{"compound": "Sc6InN7", "space_group": "R-3m, #166", "system": "+2% biaxial strain in the (0001) plane", "method": "SevenNet-0 (machine-learned potential)", "atomic volume [Å³/atom]": 12.0}
{"compound": "Cu2CoNi", "space_group": "Fm-3m, #225", "system": "at 6 GPa", "method": "GGA-PBEsol", "atomic volume [Å³/atom]": 10.6}
{"compound": "Ge2SiC", "space_group": "P3m1, #156", "system": "at 1.5 GPa", "method": "rev-vdW-DF2", "atomic volume [Å³/atom]": 16.2}
{"compound": "V2AlO4", "space_group": "Imma, #74", "method": "r²SCAN", "atomic volume [Å³/atom]": 10.3, "experiment": "V2AlO4 (Fd-3m): volume 9.82 Å³/atom (diffraction)"}
{"compound": "Al3PAs2", "space_group": "I-4m2, #119", "system": "+1.5% uniaxial strain along [100]", "method": "GGA-PBEsol", "atomic volume [Å³/atom]": 22.3}
{"compound": "anti-Ruddlesden-Popper Sr4Sb2O", "space_group": "I4/mmm, #139", "method": "MACE-MPA-0 (machine-learned potential)", "atomic volume [Å³/atom]": 31.0}
{"compound": "NbPt3S6Se2", "space_group": "P2/m, #10", "system": "-1% biaxial strain in the (100) plane", "method": "GFN1-xTB (tight binding)", "atomic volume [Å³/atom]": 17.0}
{"compound": "ordered Mg0.5Zn0.5O", "space_group": "P3m1, #156", "system": "+1.2% uniaxial strain along [0001]", "method": "PET-OMAD-S+D3(BJ) (machine-learned potential)", "atomic volume [Å³/atom]": 11.7}